{"compound": "Co2NiGe2", "space_group": "R3m", "system": "at 12 GPa", "method": "DFT-PBEsol", "remark": "without LO-TO splitting", "highest zone-center phonon frequency [cm-1]": 302}
{"compound": "selenium", "space_group": "C2/m", "system": "P = 4 GPa", "expt.": "Se (trigonal, P3121) at ambient pressure: highest zone-centre phonon = 233 cm⁻¹ (vibrational spectroscopy)", "method": "rVV10", "remark": "without LO-TO splitting", "highest zone-center phonon frequency [cm-1]": 144}
{"compound": "AgCuIn2Te4", "space_group": "I-4", "system": "P = 2 GPa", "method": "DFT-HSE06", "remark": "without LO-TO splitting", "highest zone-center phonon frequency [cm-1]": 183}
{"compound": "HfSi2GeO8", "space_group": "Cmm2", "method": "DFT-r2SCAN", "remark": "without LO-TO splitting", "highest zone-center phonon frequency [cm-1]": 908}
{"compound": "CdHgZnS3", "space_group": "P3m1", "method": "PET-MAD-S 1.6 (machine-learned potential)", "remark": "without LO-TO splitting", "highest zone-center phonon frequency [cm-1]": 323}
{"compound": "Hg2STe", "space_group": "I-42d", "method": "Stillinger-Weber (force field)", "remark": "without LO-TO splitting", "highest zone-center phonon frequency [cm-1]": 336}
{"compound": "GeSn6C", "space_group": "P3m1", "system": "+1.2% (0001) biaxial strain", "method": "DFT-r2SCAN", "remark": "without LO-TO splitting", "highest zone-center phonon frequency [cm-1]": 516}
{"compound": "Sr2Au3Ge", "space_group": "R-3m", "system": "+1.5% (0001) biaxial strain", "method": "HISS", "remark": "without LO-TO splitting", "highest zone-center phonon frequency [cm-1]": 140}
{"compound": "Sn2S3Se", "space_group": "C2/m", "method": "r2SCAN+D3(BJ)", "remark": "without LO-TO splitting", "highest zone-center phonon frequency [cm-1]": 333}
{"compound": "boron nitride", "space_group": "F-43m", "system": "+1.5% [110]/[001] shear strain", "expt.": "unstrained BN (zinc blende, F-43m): highest zone-centre phonon = 1055 cm⁻¹ (UV Raman)", "method": "DFT-r2SCAN", "remark": "without LO-TO splitting", "highest zone-center phonon frequency [cm-1]": 1063}
{"compound": "VRh", "space_group": "Pmma", "system": "on the lattice of CrRh", "method": "DFT-HSE06", "remark": "without LO-TO splitting", "highest zone-center phonon frequency [cm-1]": 292}
{"compound": "CuAl5", "space_group": "C2/m", "method": "DFT-HSE06", "remark": "without LO-TO splitting", "highest zone-center phonon frequency [cm-1]": 349}
{"compound": "2H-WS2", "space_group": "P63/mmc", "system": "+4.5% shear strain between [0001] and [1-100]", "expt.": "unstrained WS2 (P63/mmc): highest zone-centre phonon = 438.3 cm⁻¹ (powder, 300 K, infrared reflectance)", "method": "PET-MAD-S 1.6+D3(BJ) (machine-learned potential)", "remark": "without LO-TO splitting", "highest zone-center phonon frequency [cm-1]": 424}
{"compound": "TiRuTe", "space_group": "F-43m", "method": "DFT-PBEsol", "remark": "without LO-TO splitting", "highest zone-center phonon frequency [cm-1]": 235}
{"compound": "SrAg2GaGe", "space_group": "I4mm", "method": "DFT (LDA)", "remark": "without LO-TO splitting", "highest zone-center phonon frequency [cm-1]": 231}
{"compound": "Ca2PbI6", "space_group": "C2/m", "method": "vdW-DF2", "remark": "without LO-TO splitting", "highest zone-center phonon frequency [cm-1]": 188}
{"compound": "β-HgS", "space_group": "F-43m", "system": "+2% biaxial strain in the (001) plane", "expt.": "HgS (F-43m): highest zone-centre phonon = 177 cm⁻¹ (film, optical spectra)", "method": "DFT-PBEsol", "remark": "without LO-TO splitting", "highest zone-center phonon frequency [cm-1]": 173}
{"compound": "HfPS", "space_group": "P4/nmm", "method": "DFT-PBEsol", "remark": "without LO-TO splitting", "highest zone-center phonon frequency [cm-1]": 370}
{"compound": "ScPt2Zn3", "space_group": "P6/mmm", "method": "DFT-PBEsol", "remark": "without LO-TO splitting", "highest zone-center phonon frequency [cm-1]": 296}
{"compound": "Ca6PtAg", "space_group": "Amm2", "system": "+0.75% uniaxial strain along [010]", "method": "DFT-r2SCAN", "remark": "without LO-TO splitting", "highest zone-center phonon frequency [cm-1]": 197}
{"compound": "Ca5Se4Te", "space_group": "I4/m", "method": "WC", "remark": "without LO-TO splitting", "highest zone-center phonon frequency [cm-1]": 236}
{"compound": "chromium diphosphide", "space_group": "P-6m2", "method": "BEEF-vdW", "remark": "without LO-TO splitting", "highest zone-center phonon frequency [cm-1]": 515}
{"compound": "EuAgSeF", "space_group": "P4/nmm", "system": "uniaxially strained by +3% along [110], zero transverse strain", "method": "DFT-PBEsol", "remark": "without LO-TO splitting", "highest zone-center phonon frequency [cm-1]": 269}
{"compound": "Be5Zn", "space_group": "F-43m", "method": "MACE-MPA-0 (machine-learned potential)", "remark": "without LO-TO splitting", "highest zone-center phonon frequency [cm-1]": 769}
{"compound": "VAl5", "space_group": "P6322", "method": "PET-OMAD-S (machine-learned potential)", "remark": "without LO-TO splitting", "highest zone-center phonon frequency [cm-1]": 390}
{"compound": "InGaTe2", "space_group": "R3m", "method": "rVV10", "remark": "without LO-TO splitting", "highest zone-center phonon frequency [cm-1]": 254}
{"compound": "Lu2In2Se5S", "space_group": "Cm", "method": "rVV10", "remark": "without LO-TO splitting", "highest zone-center phonon frequency [cm-1]": 268}
{"compound": "GdGa3O6", "space_group": "R3", "system": "+2.4% strain applied along the [0001] axis", "method": "DFT-r2SCAN", "remark": "without LO-TO splitting", "highest zone-center phonon frequency [cm-1]": 683}
{"compound": "SnPb3C2Ge2", "space_group": "Pmm2", "system": "-0.8% (001) biaxial strain", "method": "DFT-PBEsol", "remark": "without LO-TO splitting", "highest zone-center phonon frequency [cm-1]": 482}
{"compound": "Pb2CdI6", "space_group": "P-31m", "system": "P = 3 GPa", "method": "rVV10", "remark": "without LO-TO splitting", "highest zone-center phonon frequency [cm-1]": 127}
{"compound": "RbKNaAs", "space_group": "P63mc", "system": "keeping the RbKNaSb lattice", "method": "DFT-PBEsol", "remark": "without LO-TO splitting", "highest zone-center phonon frequency [cm-1]": 123}
{"compound": "GeSiC2", "space_group": "R3m", "system": "-0.5% strain applied along the [0001] axis", "method": "DFT-r2SCAN", "remark": "without LO-TO splitting", "highest zone-center phonon frequency [cm-1]": 910}